First-principles data

r²SCAN+rVV10 gives Na4Dy3ScTe8 in R-3m a cell volume per atom of 30 A^3/atom.
DFT (r2SCAN) gives Mg₃Zr₂ in No. 166 a cell volume per atom of 22 A^3/atom.
DFT (r2SCAN) predicts that Mg₄NiGa in No. 140 has a cell volume per atom of 19 A^3/atom.
r²SCAN+rVV10 gives C6H10O3N2·H2O in P1 a cell volume per atom of 8 A^3/atom.
r²SCAN+rVV10 gives GdYI₆ in No. 5 a cell volume per atom of 43 A^3/atom.
DFT (r2SCAN) predicts that LaAu₂Al in No. 166 has a cell volume per atom of 23 A^3/atom.
DFT (r2SCAN) gives SrFeAgP in P4/nmm a cell volume per atom of 21 A^3/atom.
DFT (r2SCAN) predicts that TmCo₄B₄ in No. 137 has a cell volume per atom of 9 A^3/atom.
DFT (r2SCAN) gives Ag₄Cl₂F₃ in No. 15 a cell volume per atom of 20 A^3/atom.
DFT (r2SCAN) gives CaAuZnSi₂ in No. 119 a cell volume per atom of 18 A^3/atom.
DFT (r2SCAN) gives KMo₃S₃ in No. 176 a cell volume per atom of 21 A^3/atom.
DFT (r2SCAN) gives EuYbH2Br2 in P4mm a cell volume per atom of 20 A^3/atom.
DFT (r2SCAN) predicts that ordered MgGa₃.₇₅Al₀.₂₅ in No. 123 has a cell volume per atom of 18 A^3/atom.
When Fe2TiSn (Fm-3m) is measured, the volume is 13.96 Å³/atom (diffraction). DFT (r2SCAN) gives Heusler Fe₂TiSn in No. 225 a cell volume per atom of 14 A^3/atom.
DFT (r2SCAN) predicts that RhIr₂O₆ in No. 150 has a cell volume per atom of 10 A^3/atom.
r²SCAN+rVV10 predicts that KNa₂Sb in No. 225 has a cell volume per atom of 28 A^3/atom.
DFT (r2SCAN) predicts that Zr₂Mn₄Al₃C₃ in No. 15 has a cell volume per atom of 13 A^3/atom.
DFT (r2SCAN) predicts that CaLaNiAu in No. 38 has a cell volume per atom of 24 A^3/atom.
DFT (r2SCAN) predicts that Ti2Cu2Au in P4/mbm has a cell volume per atom of 15 A^3/atom.
DFT (r2SCAN) predicts that Cu₃SnSe₂S₂ in No. 5 has a cell volume per atom of 21 A^3/atom.
r²SCAN+U gives Y2VO5 in C2/c a cell volume per atom of 14 A^3/atom.
DFT (r2SCAN) gives RbGaO₂ in No. 122 a cell volume per atom of 16 A^3/atom.
DFT (r2SCAN) predicts that NaLiTl2F8 in P2/m has a cell volume per atom of 12 A^3/atom.
DFT (r2SCAN) gives Sc₄Rh₇Sb₆ in No. 229 a cell volume per atom of 18 A^3/atom.